First-principles data

* C3H3BrN2Se3 (space group P2_1/m): r²SCAN+rVV10 V/N 17.2 Å³/atom
* C2N2SSc8Se3 (space group C2/m), -1.5% biaxial strain in the (001) plane: SevenNet-l3i5 (machine-learned potential) V/N 15.5 Å³/atom
* SnCdSSe (space group P2/m): DFT-PBEsol V/N 23.0 Å³/atom
* AlH3 (space group R-3c), at 20 GPa: DFT-r2SCAN V/N 6.2 Å³/atom [experiment: AlH3 (Pnnm) at ambient pressure: volume = 9.52 Å³/atom (293 K, diffraction)]